How well do first-principles methods describe cristobalite-type BAsO4?

### Density
| source | value | notes |
|---|---|---|
| measured | 3.64 g/cm³ | tetragonal, 298 K |
| measured | 3.642 g/cm³ | tetragonal, calculated from X-ray cell |
| r²SCAN+rVV10 | 3.71 g/cm³ | calculated |
| GGA-PBE | 3.458 g/cm³ | calculated |
| GGA-PBEsol | 3.57 g/cm³ | calculated |
| r²SCAN | 3.63 g/cm³ | calculated |
| HSE | 3.56 g/cm³ | calculated |

### Bulk modulus
| source | value | notes |
|---|---|---|
| measured | 49 GPa | powder, high-pressure X-ray diffraction |
| PET-OMat-S (machine-learned potential) | 52.53 GPa | calculated |
| PET-OMAD-S (machine-learned potential) | 54.29 GPa | calculated |
| MACE-MPA-0 (machine-learned potential) | 46.51 GPa | calculated |
| AM05 | 54.67 GPa | calculated |
| AFQMC on the volume (with the RPA's size correction) | 53.2 GPa | calculated |
| LDA | 56.93 GPa | calculated |
| r²SCAN+rVV10 | 60 GPa | calculated |
| GGA-PBEsol | 51.95 GPa | calculated |
| r²SCAN | 58 GPa | calculated |
| GGA-PBE | 53 GPa | calculated |

### Lattice constant a
| source | value | notes |
|---|---|---|
| measured | 4.467 Å | tetragonal |
| GGA-PBEsol | 4.523 Å | calculated |
| GGA-PBE | 4.588 Å | calculated |
| r²SCAN | 4.495 Å | calculated |

### Lattice constant c
| source | value | notes |
|---|---|---|
| measured | 6.796 Å | - |
| measured | 6.814 Å | diffraction |
| measured | 6.79 Å | tetragonal |
| GGA-PBEsol | 6.809 Å | calculated |
| GGA-PBE | 6.873 Å | calculated |
| r²SCAN | 6.824 Å | calculated |

### Volume
| source | value | notes |
|---|---|---|
| measured | 11.26 Å³/atom | diffraction |
| PET-OMAD-S (machine-learned potential) | 11.63 Å³/atom | calculated |
| r²SCAN+rVV10 | 11.17 Å³/atom | calculated |
| PET-MAD-S 1.6 (machine-learned potential) | 11.49 Å³/atom | calculated |
| GGA-PBEsol | 11.61 Å³/atom | calculated |
| WC | 11.65 Å³/atom | calculated |
| PBEsol+D3(BJ) | 11.29 Å³/atom | calculated |
| PBE+D3 | 11.61 Å³/atom | calculated |
| PET-MAD-S 1.6+D3(BJ) (machine-learned potential) | 11.28 Å³/atom | calculated |
| MACE-MPA-0 (machine-learned potential) | 12.33 Å³/atom | calculated |
| GGA-PBE | 11.98 Å³/atom | calculated |
| r²SCAN | 11.42 Å³/atom | calculated |
| MS2 | 11.44 Å³/atom | calculated |
| HSE | 11.63 Å³/atom | calculated |
| LDA | 10.98 Å³/atom | calculated |